Computed values

Compound & Symmetry & Case & Method & Remark & Result & observed \\
\hline
AgInTe2 & I-42d & Co substituting for Ag, 1 in 8 & r2SCAN+rVV10 & - & largest spin moment on one atom 1.984 μB & - \\
CuInCr4S8 & No. 216 & - & r2SCAN+rVV10 & - & largest spin moment on one atom 2.909 μB & ordered moment = 2.54 μB (A-site ordered spinel (breathing pyrochlore), for Cr, 2 K, powder neutron diffraction) \\
K2H2FeOF5 & No. 15 & - & WC & - & largest spin moment on one atom 4.121 μB & - \\
fergusonite DyNbO4 & - & - & PBEsol & - & largest spin moment on one atom 4.860 μB & - \\
NpB6 & P4/mmm & - & PBEsol & - & largest spin moment on one atom 3.607 μB & - \\
KNaSmTaO5 & P4/nmm & - & r2SCAN & - & largest spin moment on one atom 4.889 μB & - \\
(001)-oriented MnCO3 surface & No. 13 & 11.6 Å film & r2SCAN & not the ground state & largest spin moment on one atom 4.404 μB & - \\
(001)-oriented CaRuO3 surface & No. 62 & 5.3 Å film & r2SCAN & doubtful: the result may have an error that comes from the set-up or the analysis & largest spin moment on one atom 1.134 μB & - \\
TiGa13Al2As16 & R3 & - & mBEEF & - & largest spin moment on one atom 0.833 μB & - \\
(11-20)-oriented BaVF6 surface & No. 148 & 7.4 Å film & HSE06 & - & largest spin moment on one atom 0.961 μB & - \\
SrRuOsO6 & No. 149 & - & WC & doubtful & largest spin moment on one atom 1.083 μB & - \\
Ca3ZnMnO6 & No. 167 & - & r2SCAN+rVV10 & not the ground state & largest spin moment on one atom 2.609 μB & ordered moment = 2.36 μB (for Mn, at 5 K, by neutron diffraction, on a powder) \\
orthorhombic perovskite ScAlO3 & - & substitutional Mo impurity at the Al site (Mo(Al)), 1 in 8 & HSE06 & doubtful: two programs disagree under PBEsol & largest spin moment on one atom 1.777 μB & - \\
CuZn2WO6 & No. 1 & - & r2SCAN & - & largest spin moment on one atom 0.669 μB & - \\
RbFeS2O8 & P-3 & neutral S vacancy, 36-atom cell & HSE06 & not the ground state & largest spin moment on one atom 4.221 μB & - \\
Gd3CuSnS7 & P63 & - & N12 & - & largest spin moment on one atom 6.688 μB & - \\
Cu2NiSnO4 & No. 10 & - & BEEF-vdW & - & largest spin moment on one atom 1.536 μB & - \\
FeNi7 & No. 187 & substitutional Ag impurity at the Ni site (Ag(Ni)) (site 1 of 4), 3.57% Ag & LDA & - & largest spin moment on one atom 2.357 μB & - \\
CuAuO2 & No. 194 & - & HISS & - & largest spin moment on one atom 1.043 μB & - \\
HPb2PF10 & No. 2 & substitutional Sb impurity at the Pb site (Sb(Pb)), 1 in 4 & r2SCAN+rVV10 & doubtful: differences from other cells or methods may come from unequal k-meshes, smearings or other settings & largest spin moment on one atom 0.194 μB & - \\
FePd9Sn2 & P4/mmm & - & HSE12s & - & largest spin moment on one atom 4.073 μB & - \\
KCrS2 & No. 164 & - & HSE06+SOC & - & largest spin moment on one atom 3.094 μB; largest orbital moment on one atom, in size 0.031 μB & KCrS2 (R-3m): ordered moment = 3.04 μB (powder, for Cr, neutron diffraction) \\
(110)-oriented Cu2Ge3O8 surface & No. 12 & 9.7 Å film & r2SCAN+D3(BJ)-ATM & not the ground state & largest spin moment on one atom 0.703 μB & - \\
(100)-oriented TiMnO4 surface & No. 119 & 5.6 Å film & vdW-DF-C09 & - & largest spin moment on one atom 2.604 μB & - \\
CaCu3O4 & No. 65 & - & BEEF-vdW & doubtful: the moment doesn't fit the electron count, so bands are partly filled on this k-mesh & largest spin moment on one atom 0.344 μB & - \\
cubic HfV2O7 & No. 205 & substitutional Ge impurity at the O site (Ge(O)) (next to 2 V), 1 in 28 & optB88-vdW & doubtful: differences from other cells or methods may come from unequal k-meshes, smearings or other settings & largest spin moment on one atom 0.523 μB & - \\
NaNiO2 & P21/c & (010) surface, 13.5 Å film & HSEsol & - & largest spin moment on one atom 1.588 μB & - \\
Sn3O4 & No. 14 & substitutional Mo impurity at the Sn site (Mo(Sn)) (3-fold site), 1 in 12 & r2SCAN+rVV10 & doubtful & largest spin moment on one atom 1.358 μB & - \\
NiC2N2S2 & No. 12 & - & BEEF-vdW & - & largest spin moment on one atom 1.350 μB & ordered moment = 1.75 μB (for Ni, at 1.5 K, by neutron diffraction, on a powder) \\
O3-CoO2 & - & free-standing 2D crystal, 2 layers & HSE06+D3(BJ) & - & largest spin moment on one atom 1.083 μB & - \\
Rb2NaAs & No. 194 & substitutional Ge impurity at the As site (Ge(As)), 1 in 8 & r2SCAN & doubtful & largest spin moment on one atom 0.454 μB & - \\
(110)-oriented Cs2RuCl6 surface & No. 225 & 3.6 Å film & PBEsol+SOC & - & largest spin moment on one atom 1.394 μB; largest orbital moment on one atom, in size 0.421 μB & - \\